cobalt palladium silicide Co<sub>3</sub>PdSi<sub>4</sub> (space group #146), uniaxial strain ε = +1.5% along [0001]
functional: SevenNet-l3i5 (machine-learned potential)
volume: 11.8 Å³/atom

MoSnS<sub>2</sub>Te<sub>2</sub> (space group #187), external pressure of 4.5 GPa
functional: DFT (LDA)
volume: 20.6 Å³/atom

Hf<sub>2</sub>CN (space group #59), (100) plane strained biaxially by -0.8%
functional: PET-MAD-S 1.6 (machine-learned potential)
volume: 12.0 Å³/atom

Na3As (space group Fm-3m), -1% uniaxial strain along [110]
functional: SevenNet-0+D3(BJ) (machine-learned potential)
volume: 21.4 Å³/atom
lab value: unstrained Na3As (P63/mmc): volume = 25.17 Å³/atom (diffraction)

mercury zinc telluride Hg<sub>2</sub>ZnTe<sub>3</sub> (space group #44), (010) plane strained biaxially by -0.75%
functional: Stillinger-Weber (force field)
volume: 31.6 Å³/atom

ordered Hf<sub>0.6</sub>Zr<sub>0.4</sub>C (space group #12), uniaxial strain ε = -1.6% along [001]
functional: DFT-PBE
volume: 12.6 Å³/atom

Ti<sub>2</sub>TaNbSi<sub>2</sub>Ge<sub>2</sub> (space group #25), (010) plane strained biaxially by +1%
functional: DFT-PBE
volume: 16.1 Å³/atom

NaLiB2O4 (space group I-4), I-4 order with 100% unlike pairs
functional: MACE-MPA-0 (machine-learned potential)
volume: 8.2 Å³/atom

cadmium mercury telluride CdHg<sub>2</sub>Te<sub>3</sub> (space group #5), uniaxial strain ε = +1.5% along [100]
functional: MACE-MPA-0 (machine-learned potential)
volume: 33.8 Å³/atom

ordered TaSi<sub>0.5</sub>Ge<sub>0.5</sub> (space group #47)
functional: DFT-PBE
volume: 16.4 Å³/atom

hexagonal close-packed zinc
functional: DFT (LDA)
volume: 13.6 Å³/atom
lab value: volume = 15.21 Å³/atom (diffraction)

Pb2ZrHfO6 (space group Pmm2), +1% biaxial strain in the (001) plane
functional: MACE-MPA-0 (machine-learned potential)
volume: 15.0 Å³/atom

Ge3Si (space group R-3m)
functional: Tersoff (force field)
volume: 21.9 Å³/atom

hafnium iridium nickel silicide HfIr<sub>2</sub>NiSi<sub>4</sub> (space group #6)
functional: DFT-PBE
volume: 14.8 Å³/atom

WMoCuAl5 (space group P4/mmm), -0.8% biaxial strain in the (001) plane
functional: DFT-PBE
volume: 14.6 Å³/atom

4H-silicon carbide, (0001) plane strained biaxially by -3.6%
functional: DFT (LDA)
volume: 9.5 Å³/atom
lab value: unstrained SiC (24-layer polytype, R3m): volume = 10.37 Å³/atom (diffraction)

cobalt nickel silicide Co<sub>2</sub>Ni<sub>3</sub>Si<sub>10</sub> (space group #12)
functional: GFN1-xTB (tight binding)
volume: 14.3 Å³/atom

YGaN2 (space group R-3m)
functional: rev-vdW-DF2
volume: 12.2 Å³/atom

HfTi<sub>3</sub>Si<sub>2</sub>Ge<sub>2</sub> (space group #6), uniaxial strain ε = -3.6% along [100]
functional: DFT (r2SCAN)
volume: 15.7 Å³/atom

Pt2Pd3Ge2Sn3 (space group P3m1), at 6 GPa
functional: MACE-MPA-0 (machine-learned potential)
volume: 19.5 Å³/atom

hafnium tungsten molybdenum nitride HfW<sub>3</sub>Mo<sub>2</sub>N<sub>6</sub> (space group #12)
functional: DFT (LDA)
volume: 10.0 Å³/atom

ZrTi2N3 (space group C2/m), Immm order
functional: PET-OMat-S (machine-learned potential)
volume: 10.6 Å³/atom

titanium niobium tantalum carbide Ti<sub>2</sub>NbTa<sub>2</sub>C<sub>5</sub> (space group #12)
functional: DFT-PBE
volume: 10.8 Å³/atom

ruthenium tungsten niobium oxide RuW<sub>2</sub>NbO<sub>8</sub> (space group #65)
functional: DFT-PBE
volume: 11.3 Å³/atom

intermetallic Ag<sub>3</sub>Al<sub>5</sub> (space group #123), (001) plane strained biaxially by +1%
functional: DFT-PBEsol
volume: 16.6 Å³/atom

lanthanum gold copper selenide La<sub>2</sub>AuCuSe<sub>4</sub> (space group #28), (001) plane strained biaxially by -2.4%
functional: DFT-PBEsol
volume: 22.9 Å³/atom

AuMnSi (space group F-43m)
functional: DFT-PBE
volume: 18.0 Å³/atom

intermetallic MnFe<sub>2</sub>Ni<sub>9</sub> (space group #65)
functional: DFT-PBEsol
volume: 10.7 Å³/atom

barium zirconium tin oxide Ba<sub>3</sub>Zr<sub>2</sub>SnO<sub>9</sub> (space group #65), external pressure of 10 GPa
functional: PET-OMAD-S (machine-learned potential)
volume: 13.6 Å³/atom

intermetallic LuY (space group #187)
functional: SevenNet-l3i5 (machine-learned potential)
volume: 31.2 Å³/atom

Ge3Sn (space group P-3m1), +0.8% biaxial strain in the (0001) plane
functional: DFT-PBE
volume: 27.2 Å³/atom

TiVSi2 (space group Immm), +3% uniaxial strain along [001]
functional: MACE-MPA-0 (machine-learned potential)
volume: 13.7 Å³/atom